Calculated properties

Q: What does PBEsol give for AgAuSn (I4/mmm) (+3% uniaxial strain along [110])?
A: The average DOS within approximately ±0.2 eV of the Fermi level is 0.346 states/eV per atom and the σ (uniaxial, tension positive) is 2.352 GPa.

Q: What does MACE-MPA-0 (machine-learned potential) give for wurtzite AlSb (P63mc) (-2.4% biaxial strain in the (11-20) plane)?
A: The E_strained − E_unstrained is 9.796 meV per atom and the half-trace of the in-plane stress tensor (compression negative) is -2.189 GPa.

Q: What does SevenNet-0 (machine-learned potential) give for Nb₄N (Pm3̄m)?
A: The modulus of rigidity (Hill average) is 31.71 GPa, the polycrystalline Young's modulus (Hill) is 89.97 GPa, the C11 is 241.5 GPa, the C12 is 155.4 GPa and the C44 is 25.80 GPa.

Q: What does Stillinger-Weber (force field) give for a 2D form of ordered W₀.₅Mo₀.₅Se₂ (remark: without LO-TO splitting)?
A: The top zone-centre optical mode is 392 cm⁻¹.

Task: estimate the MACE-MPA-0 (machine-learned potential) result for rutile-type copper difluoride (P4₂/mnm).
Answer: volume 11.7 Å³ per atom
Measurements on CuF2 (P21/c) find a volume of 11.45 Å³/atom (diffraction).

Q: What does revPBE give for AlFe₂Mo (Fm3̄m) (remark: not the ground state)?
A: The C12 is 195.0 GPa, the C44 is 115.9 GPa, the highest spin magnetic moment among all atomic sites is 0.493 μ_B and the VRH Poisson's ratio is 0.357.

Q: What does PBE+SOC give for a 2D form of molybdenum(IV) telluride (in-plane εxx = εyy = -1%)?
A: The calculated band gap is 1.08 eV.

Task: estimate the PBEsol result for AlY₃O₆ (R3) (biaxially strained by +0.8% in the (0001) plane).
Answer: E_strained − E_unstrained 1.580 meV per atom and half-trace of the in-plane stress tensor (compression negative) 2.696 GPa

Q: What does PBE give for trinickel tetrasulfide (Fd3̄m)?
A: The formation energy per atom is -0.37 eV atom⁻¹.
When it is measured, the formation enthalpy is -301.2 kJ/mol (298 K).

Q: What does HSE06 give for a sheet of BeSiCSe (on the lattice of BeSiCTe)?
A: The calculated smallest direct gap is 2.351 eV.

Task: estimate the PBEsol result for a 2D form of CdSnSSe.
Answer: unit-cell edge length a 4.158 Å, b 4.299 Å, mean nearest-neighbour distance 2.558 Å and vertical distance between the top and bottom atoms 2.713 Å

Q: What does LDA give for Cd3Ge2MgO6 (P4mm) (remark: doubtful: it includes the strain energy of another functional's geometry)?
A: The formation energy per atom is -1.04 eV atom⁻¹.

Q: What does PBEsol give for AlInScYO₆ (R3) (-1.5% uniaxial deformation along [11̄00])?
A: The calculated band gap is 3.63 eV.

Q: What does PBE give for TiTaO₄ (P2₁/c)?
A: The average DOS within approximately ±0.4 eV of the Fermi level is 0.489 states/eV per atom, the spin polarization P close to the Fermi level is 74.97 % and the highest spin magnetic moment among all atomic sites is 0.729 μ_B.

Task: estimate the PBE result for CoMnB₂ (P2₁/m) (remark: doubtful: it includes the strain energy of another functional's geometry).
Answer: formation energy per atom -0.42 eV atom⁻¹

Task: estimate the SCAN result for ReNa₄N₂S (P4/mmm).
Answer: average DOS within approximately ±0.2 eV of the Fermi level 0.173 states/eV per atom

Q: What does MACE-MPA-0 (machine-learned potential) give for Pd2GeSi (P21/m)?
A: The lowest ω_opt(Γ) (< 0 if imaginary) is 81.34 cm⁻¹.

Task: estimate the PW91 result for a 2D form of Sb₂STe₂.
Answer: directionally averaged hole effective mass (harmonic mean) 1.823 m_0

Q: What does PBE give for VMnB4 (Pmmm) (+2.4% biaxial strain in the (100) plane)?
A: The unit-cell edge length a is 2.973 Å, the b is 3.077 Å, the lattice constant c is 5.283 Å, the calculated density is 5.123 g/cm^3, the mean nearest-neighbour distance is 1.926 Å and the minimum first-shell coordination distance d_min of Mn is 2.308 Å.

Q: What does PBEsol give for MoZrN₂ (P6̄m2)?
A: The formation energy per atom is -1.07 eV atom⁻¹.

Q: What does LDA give for GaCu₂BSi₂ (P6̄m2)?
A: The average DOS within approximately ±0.2 eV of the Fermi level is 0.269 states/eV per atom.

Task: estimate the PBE0@PBE result for HfMgK₂O₄ (C2/m).
Answer: calculated band gap 6.35 eV

Q: What does r2SCAN give for KInP2S7 (C2) (+1.5% biaxial strain in the (010) plane)?
A: The maximum first-shell P–neighbour separation r_max is 2.159 Å and the ε⊥ (normal to the (010) plane) is -0.659 %.

Q: What does PBE give for a sheet of SnSe2?
A: The valence band maximum below the vacuum level is 6.06 eV.

Task: estimate the PET-OMAD-S (machine-learned potential) result for a 2D form of tin ditelluride (remark: without LO-TO splitting).
Answer: top zone-centre optical mode 174 cm⁻¹

Task: estimate the PBEsol result for AlInO₃ (R32) (+1.5% uniaxial deformation along [0001]).
Answer: unit-cell edge length a 5.174 Å, lattice constant c 13.81 Å, calculated density 5.904 g/cm^3, mean nearest-neighbour distance 1.978 Å, minimum first-shell coordination distance d_min of Al 1.928 Å and maximum first-shell Al–neighbour separation r_max 1.992 Å

Task: estimate the r2SCAN result for wurtzite indium mononitride (-0.75% uniaxial deformation along [11̄00]) (remark: without LO-TO splitting).
Answer: top zone-centre optical mode 573 cm⁻¹
When InN (F-43m) is measured, the highest zone-centre phonon is 457 cm⁻¹ (film, Raman scattering).

Task: estimate the PBE result for Mg2HfTiO6 (Pmm2).
Answer: volume 13.6 Å³ per atom

Q: What does SevenNet-0 (machine-learned potential) give for hafnium(IV) silicate (C2)?
A: The volume is 23.4 Å³ per atom.
Experimentally, HfSiO4 (I41/amd) has a volume of 10.73 Å³/atom (diffraction).

Q: What does PBEsol give for In₃Ga₂ScN₆ (Cm)?
A: The calculated density is 6.143 g/cm^3, the mean nearest-neighbour distance is 2.028 Å, the unit-cell edge length a is 12.54 Å, the b is 3.393 Å, the lattice constant c is 8.045 Å and the β (conventional cell) is 104.5 degrees.

Task: estimate the WC result for PbSb2O6 (R-3m) (remark: doubtful: it includes the strain energy of another functional's geometry).
Answer: formation energy per atom -1.40 eV atom⁻¹

Q: What does r2SCAN give for ordered Sn₀.₅Ge₀.₅O₂ (I4₁md) (biaxially strained by +1.5% in the (001) plane)?
A: The directionally averaged hole effective mass (harmonic mean) is 1.452 m_0.